First-principles data

spinel zinc aluminum selenide by r²SCAN -> average electron effective mass 0.36 mₑ
BaCuFSe (P4/nmm, tetragonal) by HSE -> theoretical E_g^dir 2.61 eV, crystallographic density D_x 6.00 g/cm3, energy above the convex hull of competing phases -22 meV per atom [lab value: band gap 3.0 eV (298 K, bulk sample, undoped)]
B2Ba3O12Ti3 (P-62m, hexagonal) by r²SCAN -> electron density-of-states effective mass 1.46 mₑ, minimum directional electron effective mass 0.58 mₑ, maximum directional electron effective mass 2.83 mₑ, interband spacing to the next-higher band at the electron band edge 0.55 eV, valence-band DOS effective mass 9.41 mₑ, smallest principal effective mass of holes 2.58 mₑ
Ba2Bi2Pt (Imm2, orthorhombic) by r2SCAN with spin-orbit coupling -> average spin splitting at the Fermi level (r2SCAN) 152 meV
Br2ClLu2 (C2/m, monoclinic) by a calculation of effective masses (r2SCAN on HSE06+D3's structure, without spin-orbit coupling) -> mean hole effective mass m_h* 6.55 mₑ, electron density-of-states effective mass 3.42 mₑ, smallest principal electron effective mass from r2SCAN 0.90 mₑ, maximum directional electron effective mass 7.54 mₑ, interband spacing to the next-higher band at the electron band edge 0.34 eV, valence-band DOS effective mass 10.99 mₑ
Li15N3Te7 (Cm, monoclinic) by HSE -> theoretical band gap 2.97 eV
Sc3P (Pnma) by a learned potential, quasi-harmonic to first order, on a structure that the potential relaxed and DFT didn't -> average linear thermal expansion coefficient at 300 K (machine-learning potential) 9.8 ppm/K, average coefficient of linear thermal expansion between 300 and 1000 K from a machine-learned interatomic potential 10.4 ppm/K, thermodynamic Grüneisen parameter at 300 K computed with a machine-learned interatomic potential 1.23, constant-volume temperature derivative of pressure at 300 K from a machine-learned force field 2.28 MPa/K, lattice thermal expansion coefficient (1/a)(da/dT) at 300 K with an ML potential 9.2 ppm/K, coefficient of thermal expansion in the b direction at 300 K calculated with a machine learning interatomic potential 12.5 ppm/K
AgCl5Li4 (I4/mmm, tetragonal), temperature: 300, carriers: electrons, doping: 19 by r²SCAN -> ion-clamped dielectric constant passed to AMSET 3.2
H3RhYb (Pm-3m, cubic), element: Rh by PBEsol, harmonic -> Rh RMS thermal displacement per Cartesian direction at 0 K from PBEsol 0.0363 angstrom, Rh RMS thermal displacement per Cartesian direction at 298 K from PBEsol 0.075 angstrom
Bi2CaMg2 (P6_3/mmc, hexagonal) by r2SCAN+rVV10 -> crystallographic density D_x 5.55 g/cm3, energy above the convex hull of competing phases 56 meV per atom, cohesive energy 2.83 eV per atom [lab value: Bi2CaMg2 (Al2CaSi2 type, P-3m1): density 5.8 g/cm³ (direct density measurement)]
Li5Sn6 (Immm, orthorhombic) by r2SCAN+rVV10 -> crystallographic density D_x 5.35 g/cm3, energy above the convex hull of competing phases 49 meV per atom, cohesive energy 2.89 eV per atom, D(E_F) 0.34 per eV per atom
orthorhombic distrontium silicide (Pnma, orthorhombic) by r²SCAN -> ε_inf 12.46
ClIO2Sc2 (P4mm, tetragonal) by r2SCAN+D4 -> mean atomic volume 18.7 A^3/atom
CuSnTi (P6_3mc, hexagonal) by r²SCAN -> crystallographic density D_x 7.57 g/cm3, energy above the convex hull of competing phases 8 meV per atom, cohesive energy 4.16 eV per atom, D(E_F) 0.44 per eV per atom
Cu4NaS4 (P-3m1, trigonal) by r²SCAN -> E_f -0.48 eV per atom
rhombohedral barium titanate by G0W0 from r2SCAN -> minimum direct G0W0 band gap (r2SCAN starting point) 4.64 eV, G₀W₀/r²SCAN gap difference E_g(direct) − E_g(fundamental) 0.40 eV [lab value: BaTiO3 (tetragonal, P4mm): smallest direct gap 3.13 eV (single crystal, 298 K, from k^2 extrapolation, optical absorption edge)]
OSe3Sn4 (Pmn2_1, orthorhombic) by HSE -> theoretical E_g^dir 1.11 eV
Si2(CN2)N2 (Aea2) by r2SCAN+rVV10 with independent particles and HSE06's gap, where absorption reaches 1 per μm (remark: by direct transitions alone, 0.26 eV above the indirect gap) -> photon energy at which the absorption coefficient reaches 1 μm⁻¹ 6.04 eV
AgCd3La4 (Im-3m, cubic) by r²SCAN -> E_f -0.33 eV per atom
rutile-type zirconia by r²SCAN -> mean atomic volume 12.8 A^3/atom [lab value: ZrO2 (P21/c): volume 11.70 Å³/atom (diffraction)]
cadmium tetraphosphide (CdP4) (P2_1/c, monoclinic) by r²SCAN -> net magnetic moment μ 0.00 μB/atom
Ba2IPt2 (P6_3/mmc, hexagonal) by DFT-LDA -> net magnetic moment μ 0.00 μB/atom
Ti5Mo9P7 (P-6) by GGA-PBEsol -> net magnetic moment μ 0.00 μB/atom
L21 GaMnNi2 by r²SCAN -> mean atomic volume 12.0 A^3/atom